## powellite (calcium molybdenum oxide), (100) in-plane biaxial strain of -0.8%
BEEF-vdW results
atomic volume: 13.6 Å3/atom
measured: unstrained CaMoO4 (I41/a): volume = 12.99 Å³/atom (298 K, diffraction)